Sr₃HfTiO₇ (space group I4mm, No. 107) was studied in r2SCAN, where its mean atomic volume equals 14 Å3/atom.

Within PBEsol, CdSnGePAs (space group P1, No. 1) is found to have a mean atomic volume of 24 Å3/atom.

ordered Cd₀.₂₅Hg₀.₅Zn₀.₂₅Te (space group I4̄, No. 82) ((001) biaxial strain, ε = -1.6%) was studied in PBEsol, where its mean atomic volume equals 32 Å3/atom.

Pt₅Au (space group P6̄2m, No. 189) was studied in optB88-vdW, where its mean atomic volume equals 16 Å3/atom.

CrCo (space group R3̄m, No. 166) was studied in PBEsol, where its mean atomic volume equals 11 Å3/atom.

CoCr₂SnO₆ (space group R3, No. 146) was studied in PBEsol, where its mean atomic volume equals 10 Å3/atom.

TaPt3 (space group Pm-3m) (+1% biaxial strain in the (110) plane) was studied in SevenNet-0 (machine-learned potential), where its mean atomic volume equals 16 Å3/atom. In experiments on unstrained TaPt3 (Pmmn), the volume is 15.39 Å³/atom (diffraction).

Within MACE-MPA-0 (machine-learned potential), ordered InP₀.₅Sb₀.₅ (space group P4̄m2, No. 115) (at 3 GPa) is found to have a mean atomic volume of 24 Å3/atom.

Pb₂HgTe₃ (space group Immm, No. 71) was studied in vdW-DF-C09, where its mean atomic volume equals 32 Å3/atom.

AlGaN2 (space group P-3m1) was studied in r2SCAN, where its mean atomic volume equals 9 Å3/atom.

Within PBEsol, V2MoO8 (space group C2/m) (at 2 GPa) is found to have a mean atomic volume of 12 Å3/atom. In the lab, V2MoO8 (Cmm2) at ambient pressure shows a volume of 13.18 Å³/atom (diffraction).

Zr₃AlN (space group Cmcm, No. 63) (+3% uniaxial deformation along [001]) was studied in HSEsol, where its mean atomic volume equals 17 Å3/atom.

PbCuAsS₄ (space group I4̄, No. 82) (100% unlike-species pairs, I4̄ ordering) was studied in PBEsol, where its mean atomic volume equals 24 Å3/atom.

ordered ZnGeP₀.₅As₁.₅ (space group C2, No. 5) was studied in SevenNet-l3i5 (machine-learned potential), where its mean atomic volume equals 23 Å3/atom.

SrPtGa₂Si (space group I4mm, No. 107) (at 7.5 GPa) was studied in r2SCAN, where its mean atomic volume equals 18 Å3/atom.

YPd5Al2 (space group I4/mmm) was studied in PET-OMat-S (machine-learned potential), where its mean atomic volume equals 16 Å3/atom.

VW₃Se₈ (space group Imm2, No. 44) was studied in r2SCAN+D3(BJ), where its mean atomic volume equals 20 Å3/atom.

Within r2SCAN, ordered Ta₀.₅Nb₁.₅AsN (space group Cm, No. 8) (at 1.5 GPa) is found to have a mean atomic volume of 14 Å3/atom.

Within HSE06, moissanite-6H (SiC) is found to have a mean atomic volume of 10 Å3/atom. When SiC (P63mc) is measured, the volume is 10.36 Å³/atom (6-layer polytype, diffraction).

C₆H₁₂N₄O₈Si (space group P1̄, No. 2) was studied in MACE-MPA-0+D3(BJ) (machine-learned potential) (remark: doubtful: it relaxed to a cell whose proportions differ from the given one's by over 8%), where its mean atomic volume equals 11 Å3/atom. Measurements on it find a volume of 10.42 Å³/atom (173 K, diffraction).

Within SevenNet-0 (machine-learned potential), TiNb₆In (space group Amm2, No. 38) (at 1.5 GPa) is found to have a mean atomic volume of 18 Å3/atom.

Within r2SCAN, TiCu2Ga5 (space group I4/mmm) is found to have a mean atomic volume of 14 Å3/atom.

La₂Zr₂O₇ (space group Fd3̄m, No. 227) ((111) biaxial strain, ε = +2.4%) was studied in r2SCAN, where its mean atomic volume equals 15 Å3/atom. Experiment gives unstrained La2Zr2O7 (Fd-3m) a volume of 14.26 Å³/atom (diffraction).

MnNi₂Ga (space group P4/mmm, No. 123) was studied in r2SCAN (remark: doubtful: it relaxed to a cell whose proportions differ from the given one's by over 8%), where its mean atomic volume equals 12 Å3/atom.